- cubic K3InCl6 (Fm-3m), under an applied pressure of 1.5 GPa: PBEsol calculated band gap 3.91 eV
- tetragonal AlGaN2 (P4/mmm), [110] axis strained uniaxially by +1%: PBE+D3(BJ) calculated band gap 1.11 eV
- LuCu2In (Fm-3m), on the lattice of LuAu2In: RPBE calculated band gap 0.00 eV
- rhombohedral InGaO3 (R-3), (0001) plane strained biaxially by +3.6%, remaining dimensions unchanged: HSE06@PBE calculated band gap 2.27 eV; vs expt.: unstrained InGaO3 (β-Ga2O3 type, C2/m): band gap 3.3 eV (approximate)
- tetragonal Pb3STe2 (I4/mmm): PBEsol calculated band gap 0.15 eV
- cubic BAl3N4 (P-43m): WC calculated band gap 3.29 eV
- Pb3HfZr2Se9 (P3m1), at 2 GPa: B3LYP calculated band gap 1.18 eV
- orthorhombic GaBNAs (Pmm2): revTPSS calculated band gap 0.00 eV
- GaAl2N3 (Cmc21): HSE06@PBE calculated band gap 4.69 eV; vs expt.: GaAl2N3 (alloy, P63mc): band gap 4.87 eV (film, optical transmittance and reflectance)
- Ti2GaAl (P4/mmm), +4.5% uniaxial strain along [110], other dimensions held: PBE calculated band gap 0.00 eV
- rhombohedral ScNbSe3 (R-3): revPBE calculated band gap 0.00 eV
- orthorhombic Ba2LaTaO6 (Pmm2): SCAN calculated band gap 3.45 eV
- orthorhombic Rb2Pt3S4 (Fmmm), constrained to the Rb2Ni3S4 lattice: PBEsol calculated band gap 0.51 eV
- tetragonal V2Ir3Cu3 (P-4m2), under an applied pressure of 5 GPa: WC calculated band gap 0.00 eV
- orthorhombic MnFe2Pd4Pt5 (Pmm2): r2SCAN calculated band gap 0.00 eV
- perovskite CaPdH3 (Pm-3m): r2SCAN calculated band gap 0.00 eV
- rhombohedral AlInPAs (R3m), ε_biax = -0.8% in the (11-20) plane: r2SCAN calculated band gap 1.57 eV
- hexagonal SrAlSn (P-6m2), constrained to the SrAlGe lattice: PBEsol calculated band gap 0.00 eV
- orthorhombic MnFeNi2 (Imm2), ε_biax = +1.5% in the (001) plane: LDA calculated band gap 0.00 eV
- In8Te2Se5S, free-standing 2D crystal: HSE06@PBE calculated band gap 2.27 eV
- orthorhombic Ba3HfTi2O9 (Pmm2), [010] axis strained uniaxially by -0.8%: PBE calculated band gap 2.17 eV
- Sr2PdO3 (Immm), -0.75% biaxial strain in the (100) plane: r2SCAN calculated band gap 0.57 eV
- hexagonal GeSiC2 (P-6m2), [0001] axis strained uniaxially by +1%: HSE06@PBE calculated band gap 2.14 eV
- orthorhombic Ba8Sb2AsP (Amm2): PBEsol+D3(BJ) calculated band gap 0.00 eV
- AlSb (aluminum antimonide), ε_biax = +1.6% in the (001) plane: PBE0@PBE calculated band gap 2.14 eV; vs expt.: unstrained AlSb (F-43m): band gap 1.6 eV (300 K)
- rhombohedral BiScO3 (bismuth scandate) (R3c), under an applied pressure of 5 GPa: PBE calculated band gap 3.11 eV
- monoclinic Hf2Nb2Mo2C5 (Cm), ε_biax = -0.8% in the (001) plane: LDA calculated band gap 0.00 eV
- tetragonal Sr2NbTiO6 (P4/mmm), ε_biax = +1.5% in the (001) plane: PBEsol calculated band gap 0.00 eV
- rhombohedral Co2PtNi (R3m): PBEsol calculated band gap 0.00 eV
- monoclinic Mg2Zn3O5 (Cm), ε_biax = -1% in the (001) plane: PBE calculated band gap 1.52 eV; vs expt.: Zn0.6Mg0.4O (alloy, wurtzite, P63mc): optical gap 4.35 eV (film, 298 K, direct-gap plot, excitonic edge, barrier layer, optical transmittance)
- spinel germanium nitride, (001) plane strained biaxially by +1.5%, remaining dimensions unchanged: r2SCAN0 calculated band gap 4.21 eV
- rock-salt potassium bromide (Fm-3m): PBE+D3(BJ) calculated band gap 4.49 eV; vs expt.: optical gap 6.7 eV (lowest absorption peak)